Computed values

Crystal; Space group; Case; Functional; Remark; Result; observed
PdAuCuIn; #2; -; SG4; -; density of electronic states g(E) within roughly 0.4 eV on either side of the Fermi level 0.339 states/eV per atom; -
SrIr2As2; #139; -; BLYP; -; calculated energy gap 0.0 eV; -
PbTe; #194; -1.2% isotropic strain within the (11-20) plane; revTPSS; -; "strain energy 1.808 meV per atom; avg. in-plane stress (+ = tension) -0.683 GPa"; -
WRh2Al; P4/mmm; -; DFT (PBEsol); -; atomic volume 14 Å³/atom; -
MnRu2Sn; R-3m; -; r2SCAN meta-GGA; -; "density of electronic states g(E) within roughly 0.4 eV on either side of the Fermi level 0.590 states/eV per atom; largest normal-mode wavenumber at the simulation cell's Brillouin-zone center 229.8 cm⁻¹; largest local spin magnetic moment μ_spin 3.703 Bohr magnetons"; MnRu2Sn (Fm-3m): ordered moment = 3.4 μB (for Mn, 15 K, neutron powder diffraction)
zinc blende BeS; #216; +1% isotropic strain within the (110) plane; DFT (PBEsol); -; "strain energy 1.685 meV per atom; avg. in-plane stress (+ = tension) 2.156 GPa"; -
AgInSTe; #24; -; r2SCAN meta-GGA; -; calculated smallest valence-to-conduction band gap at the same k-point 0.701 eV; -
Pb3SnO6; #148; -; DFT (PBEsol); -; Debye temperature (elastic) 311.9 K; -
CsKRbIrH6; #216; -; PET-OMAD-S+D3(BJ) (machine-learned potential); -; Debye temperature (elastic) 227.6 K; -
Zr2PbGeS6Se2; Cm; -; r²SCAN+D3(BJ); -; "d_min(Zr–first shell) 2.615 Å; maximum first-shell bond length around zirconium 2.865 Å"; -
rutile HfO2; P42/mnm; +1% biaxial strain in the (001) plane; HSE06 hybrid DFT; -; calculated smallest valence-to-conduction band gap at the same k-point 5.537 eV; unstrained HfO2 (phase not stated): smallest direct gap = 5.9 eV
Pd2InAl2; #12; -; DFT (PBEsol); -; "density of electronic states g(E) within roughly 0.4 eV on either side of the Fermi level 0.273 states/eV per atom; largest normal-mode wavenumber at the simulation cell's Brillouin-zone center 328.8 cm⁻¹"; -
Sr2AsCl; #166; -; r²SCAN+rVV10; -; CBM effective mass 0.44 m₀; -
KAlF2Cl2; #123; -; HSE03; without LO-TO splitting; highest-frequency Γ mode without LO–TO splitting 524 cm⁻¹; -
CeSnO4; #123; -1.5% isotropic strain within the (001) plane; rev-vdW-DF2; -; calculated energy gap 0.5 eV; -
ScZrN; #187; -0.75% isotropic strain within the (11-20) plane; HSEsol; -; calculated energy gap 0.0 eV; -
ZrNbAl4; F-43m; -; DFT (PBEsol); -; electrical resistivity at 300 K 22 μΩ-cm; -
YSc2InN4; #139; -; DFT (PBEsol); -; lowest zone-center optical phonon frequency (negative if imaginary) 106.4 cm⁻¹; -
ordered PbGe0.5Si2.5; #156; -; DFT (PBEsol); without LO-TO splitting; highest-frequency Γ mode without LO–TO splitting 437 cm⁻¹; -
ZrRuRhGa; F-43m; +3.38% shear strain between [110] and [001]; SevenNet-l3i5 (machine-learned potential); -; lowest zone-center optical phonon frequency (negative if imaginary) 107.1 cm⁻¹; -
Sn2TeSe4S2; #5; -; PBEsol+D3(BJ); -; calculated energy gap 0.0 eV; -
MgHgO2; Pmmn; -; MACE-MPA-0 (machine-learned potential); doubtful: the cell is unstable against strain in DFT; bulk modulus B 88 GPa; -
BaCoPtP2; I-4m2; -; r²SCAN+rVV10; -; formation energy from the elements -0.9 eV atom⁻¹; -
FeGa3; #136; -; DFT (PBEsol); without LO-TO splitting; highest-frequency Γ mode without LO–TO splitting 346 cm⁻¹; highest zone-centre phonon = 331.8 cm⁻¹ (tetragonal, single crystal, 100 K, polarised micro-Raman)